Crystal	Space group	Functional	Remark	Theoretical band gap [eV]	measured
Tl3TeCl	C2/m	HSE	-	1.4	-
rhombohedral Mn₆VO₁₂	No. 148	HSE	-	0.0	-
monoclinic C₁₂H₁₈N₄	No. 14	HSE	-	4.0	-
monoclinic KBe₂ScF₈	No. 12	HSE	-	8.4	-
CaAt2	P-3m1	HSE	-	3.8	-
tetragonal V₃Rh₂	No. 139	r²SCAN	-	0.0	-
α-MoCl3	C2/m	HSE	-	3.6	-
orthorhombic NaDySiO₄	No. 62	HSE	4f levels left out	6.0	-
trigonal TlPbCeCl₆	No. 163	r2SCAN+U	-	2.2	-
Ag2CuPuO6	C2/m	r2SCAN+U	-	0.0	-
Rb3LiPa3S8	R-3m	HSE	-	1.8	-
triclinic PaUTi₂O₈	No. 1	HSE	-	1.6	-
Ca12Ni6In	Im-3	r²SCAN	-	0.0	-
monoclinic Mn₂PdS₄	No. 12	r²SCAN	-	0.0	-
EuYCuSeS2	Cmcm	r²SCAN	-	0.2	-
rhombohedral SrTh(CN₂)₃	No. 146	HSE	-	4.8	-
monoclinic Ce₃Pa₂PuN₆	No. 12	HSE	-	0.0	-
monoclinic KCoScCl₆	No. 5	r2SCAN+U+rVV10	-	3.4	-
K2CuAsCl6	C2	HSE	-	2.1	-
orthorhombic RbNaAu₂Se₂	No. 38	HSE	-	2.4	-
HfPd4Au4	I4/mmm	r²SCAN	-	0.0	-
ZnMn2CrO6	P1	HSE	-	1.0	-
rhombohedral La₆CoPdPt₂	No. 146	r²SCAN	-	0.0	-
orthorhombic KNaReH₉	No. 62	HSE	-	6.7	-
NiPS4	P-1	HSE	-	1.6	-
rock-salt YbS	No. 225	HSE	-	0.6	band gap 1.3 eV
monoclinic KCoRuCl₆	No. 5	r2SCAN+U+rVV10	-	0.6	-
monoclinic Sr₃Br₅Cl	No. 10	HSE	-	5.6	-
K4GaCl5	I4/m	HSE	-	4.5	-
tetragonal HfTi₈	No. 139	r²SCAN	-	0.0	-
trigonal LiSrRhF₆	No. 149	HSE	-	4.7	-
DyH2I	R-3m	r2SCAN+rVV10	4f levels left out	1.9	-